Simulation summary

formula; space group; case; functional; mean atomic volume [Å³/atom]; experimental value
C3H5N3O8; Cmc21; ε_biax = -1.5% in the (001) plane; r2SCAN+rVV10; 9.5; unstrained C3H5N3O8 (Cmc21): volume = 10.48 Å³/atom (293 K, diffraction)
Fe2CoAlC; P4/mmm; -; MACE-MPA-0 (machine-learned potential); 10.5; -
AsF3; Fm-3m; -; DFT-PBEsol; 9.6; -
TiSn2O6; P-31m; -; DFT-PBEsol; 11.3; -